When MgAl2GeN4 (Pmn2_1) is calculated with G0W0@r²SCAN, the calculated band gap by G0W0 is 5.52 eV.
We ran G0W0@r²SCAN on Sr2MgTeO6 (C2/m) and found that its calculated band gap by G0W0 is 5.60 eV.
When BaSnO2 (P2_1/c) is calculated with G0W0@r²SCAN, the calculated band gap by G0W0 is 2.74 eV.
We ran G0W0@r²SCAN on CdIn4As4Se (R3m) and found that its calculated band gap by G0W0 is 0.34 eV.
We ran G0W0@r²SCAN on Cs2PdBi2 (Cmcm) and found that its calculated band gap by G0W0 is 1.25 eV.
When InGaAsP (R3m) is calculated with G0W0@r²SCAN, the calculated band gap by G0W0 is 0.78 eV.
When Ba4Zr3O10 (I4/mmm) is calculated with G0W0@r²SCAN, the calculated band gap by G0W0 is 5.22 eV.
When wurtz-kesterite Ag2ZnSiS4 (atoms: as cut) is calculated with G0W0@r²SCAN, the calculated band gap by G0W0 is 3.13 eV. In the lab, Ag2ZnSiS4 (Pc) shows an optical gap of 3.28 eV (at an unstated temperature, by diffuse reflectance spectroscopy).
We ran G0W0@r²SCAN on Al4GeC4 (P6_3mc) and found that its calculated band gap by G0W0 is 1.80 eV.
We ran G0W0@r²SCAN on SiAs4Te7 (P-3m1) and found that its calculated band gap by G0W0 is 0.34 eV.
When KAg2AsSe4 (I-42m) is calculated with G0W0@r²SCAN, the calculated band gap by G0W0 is 0.84 eV.
We ran G0W0@r²SCAN on tin diselenide (Fdd2) and found that its calculated band gap by G0W0 is 2.80 eV. As measured, SnSe2 (1T layered hexagonal (trigonal), P-3m1) has a band gap of 1.0 eV (optical absorption).
We ran G0W0@r²SCAN on Ag2SiF6 (C2/m) and found that its calculated band gap by G0W0 is 6.16 eV.